Computed values

Calculations on Zr3MoSi2 (Cmmm) with GGA-PBEsol (remark: without LO-TO splitting) yield a top optical phonon of 343 cm-1.
Calculations on orthorhombic NbTaMo$_4$ (Cmmm, No. 65) with HSE (remark: without LO-TO splitting) yield a top optical phonon of 290 cm-1.
With vdW-DF-cx, we obtain for SrPb2SnO (P4/mmm) (on the lattice of Ba2SrSnO) (remark: without LO-TO splitting) a top optical phonon of 209 cm-1.
With r2SCAN+rVV10, we obtain for GeSSe (P21/m) (remark: without LO-TO splitting) a top optical phonon of 358 cm-1.
With PET-OMAD-S (machine-learned potential), we obtain for monoclinic Pb$_2$SSe (C2/m, No. 12) (-1% (001) biaxial strain) (remark: without LO-TO splitting) a top optical phonon of 198 cm-1.
Calculations on tetragonal Zn$_2$SnSiN$_4$ (I$\bar{4}$, No. 82) (+1% (001) biaxial strain) with r2SCAN+D3(BJ) (remark: without LO-TO splitting) yield a top optical phonon of 800 cm-1.
Calculations on rhombohedral TlScTe$_2$ (R3m, No. 160) with HSE (remark: without LO-TO splitting) yield a top optical phonon of 242 cm-1.
With GGA-PBEsol, we obtain for monoclinic Zr$_2$NbTiSi$_4$ (Pm, No. 6) (remark: without LO-TO splitting) a top optical phonon of 430 cm-1.
With PET-OMat-S+D3(BJ) (machine-learned potential), we obtain for ScO2 (C2/m) (+3% uniaxial strain along [100]) (remark: without LO-TO splitting) a top optical phonon of 905 cm-1.
With GGA-PBEsol, we obtain for tetragonal Al$_4$PAs$_2$Sb (P$\bar{4}$m2, No. 115) (remark: without LO-TO splitting) a top optical phonon of 407 cm-1.
With GFN1-xTB (tight binding), we obtain for spinel titanium disulfide (remark: without LO-TO splitting) a top optical phonon of 334 cm-1.
With r²SCAN, we obtain for cubic trichromium silicide (Pm$\bar{3}$n, No. 223) (-2.4% (110) biaxial strain) (remark: without LO-TO splitting) a top optical phonon of 471 cm-1.
Calculations on 8H-zinc sulfide with GGA-PBEsol (remark: without LO-TO splitting) yield a top optical phonon of 339 cm-1. In the lab, ZnS (F-43m) shows a highest zone-centre phonon of 277 cm⁻¹ (Raman scattering at room temperature).
With r²SCAN, we obtain for orthorhombic PbGe$_3$O$_8$ (Cmmm, No. 65) (remark: without LO-TO splitting) a top optical phonon of 807 cm-1.
With PET-OMAD-S (machine-learned potential), we obtain for monoclinic NiBi$_2$ (C2/m, No. 12) (external pressure of 1 GPa) (remark: without LO-TO splitting) a top optical phonon of 209 cm-1.
With GGA-PBEsol, we obtain for tetragonal CdZn$_4$STe$_4$ (I$\bar{4}$, No. 82) (remark: without LO-TO splitting) a top optical phonon of 283 cm-1.
With GGA-PBEsol, we obtain for In4Al3P2Sb5 (R3m) (on the lattice of In4Al3As2Sb5) (remark: without LO-TO splitting) a top optical phonon of 398 cm-1.
Calculations on monoclinic RbTlCuAuI$_4$ (C2, No. 5) with HSE (remark: without LO-TO splitting) yield a top optical phonon of 242 cm-1.
With GGA-PBEsol, we obtain for rhombohedral LaCo$_4$Al$_3$ (R$\bar{3}$m, No. 166) (remark: without LO-TO splitting) a top optical phonon of 395 cm-1.
With r²SCAN, we obtain for beta-Ge3N4 (P63/m) (+1.2% shear strain between [1-100] and [11-20]) (remark: without LO-TO splitting) a top optical phonon of 916 cm-1. In experiments on unstrained Ge3N4 (Fd-3m), the highest zone-centre phonon is 854 cm⁻¹ (polycrystal, Raman).
With HSE, we obtain for rhombohedral LaAgGa$_2$ (R$\bar{3}$m, No. 166) (remark: without LO-TO splitting) a top optical phonon of 184 cm-1.
Calculations on BiSbTe3 (P2/m) (at 1.5 GPa) with optB88-vdW (remark: without LO-TO splitting) yield a top optical phonon of 151 cm-1. In the lab, BiSbTe3 (alloy, R-3m) at ambient pressure shows a highest zone-centre phonon of 155.5 cm⁻¹ (Raman).
Calculations on Ca2Cu2In (Immm) with r²SCAN (remark: without LO-TO splitting) yield a top optical phonon of 193 cm-1.
Calculations on rhombohedral InAlSe$_2$ (R3m, No. 160) with LDA (remark: without LO-TO splitting) yield a top optical phonon of 347 cm-1.